First-principles data

PET-OMat-S (machine-learned potential) predicts that SnMg<sub>2</sub>GeN<sub>4</sub> (Pc, #7) has a bulk elastic modulus of 128 GPa.
PBE gives CuIr<sub>5</sub>Mn<sub>2</sub>Si<sub>2</sub> (Pbam, #55) a maximum site-projected spin moment of 3.710 Bohr magnetons.
PBEsol gives BiSbSe<sub>3</sub> (Immm, #71) a V/N of 26 Å3/atom.
PBE gives SnZrHf<sub>2</sub>O<sub>8</sub> (Pmm2, #25) (remark: doubtful) a harmonic average of the effective mass of holes over crystal directions of 1.786 m0.
PBE gives AlCo<sub>3</sub> (P-3m1, #164) (-1% uniaxial deformation along [11-20]) a DOS within ~0.4 eV of E<sub>F</sub> of 0.992 states/eV per atom, a maximum site-projected spin moment of 1.737 Bohr magnetons, a total energy per atom referenced to zero strain of 0.847 meV atom⁻¹ and a uniaxial stress (tension positive) of -2.376 GPa.
PBE predicts that PtCo<sub>3</sub>GeSi<sub>3</sub> (R3, #146) (-2.4% isotropic strain within the (0001) plane) has an a of 6.307 Å, a c of 8.286 Å, a mass density of 9.227 g/cc, an average distance from each atom to its closest neighbor of 2.362 Å, a d<sub>min</sub>(Co–first shell) of 2.343 Å and a longest Co bond length in the first coordination shell of 2.923 Å.
MACE-MPA-0 (machine-learned potential) gives rhombohedral Bi (R-3m, #166) (-3% uniaxial deformation along [1-100]) (remark: doubtful: it relaxed to a cell whose proportions differ from the given one's by over 8%) a V/N of 37 Å3/atom. In experiments on unstrained Bi (R-3m), the volume is 35.38 Å³/atom (diffraction).
EAM (force field) gives NiAl7 (C2/m) a VRH shear modulus G of 32.89 GPa, an aggregate Young's modulus Y (VRH) of 87.68 GPa, a Poisson's ratio (Voigt–Reuss–Hill average) of 0.333, a speed of sound (longitudinal, polycrystalline) of 6.237 km s⁻¹, an isotropic aggregate V<sub>S</sub> of 3.120 km s⁻¹ and an elastic Debye temperature θ<sub>D</sub> of 420.6 K.
PBEsol predicts that MoHfN<sub>2</sub> (P-6m2, #187) (under 9 GPa) has a wavenumber of the lowest-lying optical phonon at the Brillouin zone centre (negative if imaginary) of 164.7 cm^-1.
r2SCAN gives D023 Pd<sub>3</sub>Mn (moments aligned ferromagnetically) (remark: doubtful) a DOS within ~0.4 eV of E<sub>F</sub> of 0.619 states/eV per atom and a near-E<sub>F</sub> spin polarization of -25.04 %.
LDA predicts that ordered GaP<sub>0.5</sub>As<sub>0.5</sub> (P-4m2, #115) (lattice fixed to that of In<sub>2</sub>PAs) (remark: doubtful) has a second-order elastic constant C<sub>44</sub> of 36.67 GPa, a Poisson's ratio (Voigt–Reuss–Hill average) of 0.010, a speed of sound (longitudinal, polycrystalline) of 4.142 km s⁻¹, an isotropic aggregate V<sub>S</sub> of 2.914 km s⁻¹ and an elastic Debye temperature θ<sub>D</sub> of 316.0 K.
SevenNet-0+D3(BJ) (machine-learned potential) gives ordered In<sub>0.5</sub>Ga<sub>0.5</sub>S (P-6m2, #187) a VRH shear modulus G of 17.16 GPa, an aggregate Young's modulus Y (VRH) of 44.59 GPa, a second-order elastic constant C<sub>11</sub> of 82.13 GPa, a second-order elastic constant C<sub>12</sub> of 34.51 GPa, a second-order elastic constant C<sub>13</sub> of 15.39 GPa and a second-order elastic constant C<sub>33</sub> of 53.04 GPa.
PBEsol gives ZnHgSSe (R3m, #160) (+3% isotropic strain within the (0001) plane) a total energy per atom referenced to zero strain of 11.62 meV atom⁻¹ and a direction-averaged in-plane stress σ<sub>ip</sub> (positive for tension) of 2.613 GPa.
r2SCANh gives Al<sub>5</sub>GaP<sub>3</sub>As<sub>3</sub> (P3m1, #156) a calculated min. direct gap of 2.516 eV.
HSEsol gives MoMnN<sub>2</sub> (P-6m2, #187) (+1% isotropic strain within the (11-20) plane) a net spin moment of 0.0 Bohr magnetons per atom.
PBE gives MoV<sub>2</sub>TaCN<sub>3</sub> (P3m1, #156) a density of states at the Fermi energy of 0.281 states/eV per atom.
MACE-MPA-0 (machine-learned potential) gives cubic spinel In<sub>2</sub>ZnO<sub>4</sub> (+0.5% isotropic strain within the (001) plane) a V/N of 13 Å3/atom.
PBE predicts that HfTi<sub>2</sub>CN<sub>2</sub> (Imm2, #44) (ε = +1% along [100], all other strain components zero) has a calculated bandgap energy of 0.0 eV.
PET-MAD-S 1.6 (machine-learned potential) predicts that AlNi<sub>4</sub>As<sub>3</sub> (P-6m2, #187) (-0.5% uniaxial deformation along [0001]) has a V/N of 14 Å3/atom.
PBEsol gives cuprite Cu<sub>2</sub>O (-0.75% isotropic strain within the (001) plane) a total energy per atom referenced to zero strain of 0.232 meV atom⁻¹ and a direction-averaged in-plane stress σ<sub>ip</sub> (positive for tension) of -0.308 GPa.
rigid-ion Morse (force field) gives Ti<sub>3</sub>GeO<sub>8</sub> (Cm, #8) (remark: doubtful: it relaxed to a cell whose proportions differ from the given one's by over 8%) a V/N of 12 Å3/atom.
PBE+U gives Ba3Ir2CoO9 (P63/mmc) a ΔE<sub>f</sub> of -2.1 eV atom⁻¹.
WC gives NbP (Fm-3m, #225) (remark: without LO-TO splitting) a highest optical phonon frequency at Γ of 296 cm^-1. Experiment gives NbP (non-centrosymmetric body-centred tetragonal (NbAs type), I41md) a highest zone-centre phonon of 389.2 cm⁻¹ (single crystal, 300 K, polarized micro-Raman).
r2SCAN+D3(BJ) predicts that Sn2SSe3 (P-6m2) has a V/N of 25 Å3/atom.